Computed values

Calculations on LiInO2 (I41/amd) with LDA+SOC yield a calculated lowest direct band-gap energy E_dir of 2.542 eV.

Calculations on K₂PbBrF₆ (Fm-3m) with DFT (PBEsol) yield a cell volume per atom of 22 Å3/atom.

Calculations on Al₄As₃Sb (R3m) (at p = 2 GPa) with DFT (PBE) yield a calculated energy gap of 0.7 eV.

When BaAl2Si2 (Pnma) is measured, the volume is 23.12 Å³/atom (10 K, diffraction). With DFT (PBE), we obtain for BaAl₂Si₂ (Pnma) a cell volume per atom of 23 Å3/atom.

Calculations on Sn₂GeSiS₈ (Cmm2) with DFT (PBEsol) yield a formation energy from the elements of -0.2 eV atom⁻¹.

With DFT (PBEsol), we obtain for an ultrathin sheet of Ga₂BiSbSe₃Te₃ a calculated energy gap of 0.7 eV.

With DFT (PBE), we obtain for W₃Mo₂CrN₆ (C2/m) (+1.2% isotropic strain within the (001) plane) a cell volume per atom of 10 Å3/atom.

Calculations on NiCoC₂O₆ (R-3) with PET-OMat-S (machine-learned potential) yield a compression modulus of 122 GPa.